{"compound": "tetragonal CdPb6S7", "space_group": "I4/mmm, tetragonal", "method": "HSE06", "D_calc [g cm⁻³]": 7.196, "average distance from each atom to its closest neighbor [Å]": 2.754, "lattice parameter a [Å]": 4.198, "c-axis length [Å]": 41.38, "mean S-site bond distance (CN = 6) [Å]": 2.965}
{"compound": "monoclinic GeHNa", "space_group": "P21/m, monoclinic", "method": "MACE-MPA-0 (machine-learned potential)", "wavenumber of the lowest-lying optical phonon at the Brillouin zone centre (negative if imaginary) [cm-1]": 96.33}
{"compound": "rhombohedral KRhS2", "space_group": "R-3m, rhombohedral", "method": "PBEsol", "remark": "without LO-TO splitting", "highest-frequency Γ mode without LO–TO splitting [cm-1]": 329}
{"compound": "rhombohedral AgNi2Ru", "space_group": "R-3m, rhombohedral", "system": "using the CoNi2Ag cell parameters", "method": "r2SCAN", "average distance from each atom to its closest neighbor [Å]": 2.528, "mean Ru-site bond distance (CN = 12) [Å]": 2.550}
{"compound": "trigonal Cd6SSe7Zn2", "space_group": "P3m1, trigonal", "method": "HISS", "mean atomic volume [A^3/atom]": 26.6}
{"compound": "cubic NbTa4Ti", "space_group": "F-43m, cubic", "system": "using the TiNbCr4 cell parameters", "method": "MS1", "computed energy band gap [eV]": 0.00}
{"compound": "CsNa2RhCl6", "space_group": "R-3", "method": "r2SCAN", "ΔH_f [eV/atom]": -1.65}
{"compound": "rhombohedral AuCs2F", "space_group": "R-3m, rhombohedral", "method": "SCAN", "ΔH_f [eV/atom]": -1.59}
{"compound": "hexagonal nitrogen", "space_group": "P63/mmc, hexagonal", "system": "+4.5% [11-20] uniaxial strain", "measured": "N2 (Pa-3): optical gap 8.5 eV (film, 6 K, VUV absorption)", "method": "HSE06+D3", "computed direct gap E_g,dir [eV]": 9.263, "E(ε) − E(0) [meV atom⁻¹]": 0.121, "tension-positive uniaxial stress [GPa]": 0.123}
{"compound": "monoclinic Cs2ORb4Te2", "space_group": "C2/m, monoclinic", "method": "r2SCAN+D3(BJ)-ATM", "relative permittivity ε_r (electronic contribution, averaged over directions)": 3.858, "long-wavelength refractive index n_∞ averaged over polarisation directions": 1.964}
{"compound": "Ge2Sn4SiC", "space_group": "Amm2", "system": "-1.6% uniaxial strain along [100]", "method": "PBEsol", "computed energy band gap [eV]": 0.00}
{"compound": "hexagonal CuInY", "space_group": "P63/mmc, hexagonal", "method": "MACE-MPA-0 (machine-learned potential)", "remark": "without LO-TO splitting", "highest-frequency Γ mode without LO–TO splitting [cm-1]": 161}
{"compound": "orthorhombic AgGaSrZn2", "space_group": "Imm2, orthorhombic", "method": "PET-OMAD-S (machine-learned potential)", "mean atomic volume [A^3/atom]": 20.4}
{"compound": "trigonal Co2CuNb3", "space_group": "P-3m1, trigonal", "method": "MACE-MPA-0 (machine-learned potential)", "remark": "without LO-TO splitting", "highest-frequency Γ mode without LO–TO splitting [cm-1]": 246}
{"compound": "Sn2TeSe6", "space_group": "C2/m", "method": "r2SCAN+rVV10", "ΔH_f [eV/atom]": -0.29}
{"compound": "hexagonal N2Sc4SeSn", "space_group": "P-6m2, hexagonal", "method": "MACE-MPA-0 (machine-learned potential)", "C44 [GPa]": 78.49, "ν_VRH": 0.224, "longitudinal acoustic velocity (polycrystalline average) [km s⁻¹]": 6.443, "polycrystalline transverse sound velocity [km s⁻¹]": 3.844, "Debye temperature (elastic) [K]": 498.0}